3R-molybdenum(IV) selenide, (0001) plane strained biaxially by -3% / GLLB-SC / calculated minimum direct band gap 1.968 eV [experiment: unstrained MoSe2 (2H, P63/mmc): smallest direct gap 1.6 eV]
AgFe6Pt in P4/mmm, tetragonal / PBEsol / mass density 10.55 g/cm³ / mean nearest-neighbor separation 2.597 Å / a 3.702 Å / c 7.331 Å / mean distance d_avg of the 12 nearest atoms from the Ag site 2.619 Å
Au2La3NaO6 in C2/m, monoclinic / PBEsol / calculated minimum direct band gap 2.776 eV
CdS2SeZn2 in Imm2, orthorhombic / HSE06@PBE / calculated VBM–CBM gap 2.25 eV
WMoN2 in P-6m2, -2% biaxial strain in the (0001) plane / PBE / perpendicular strain ε⊥ along the (0001) normal 1.388 %
N3NbTaTi in P-6m2, hexagonal / PBEsol / calculated VBM–CBM gap 0.00 eV
M-type LuTaO4 in C2/c / PET-OMat-S (machine-learned potential) / atomic volume 12.0 Å3/atom [experiment: LuTaO4 (P2/c): volume 11.92 Å³/atom (diffraction)]
AgAlSSe in R3m, rhombohedral, (0001) plane strained biaxially by -3% / PBE / atomic volume 23.4 Å3/atom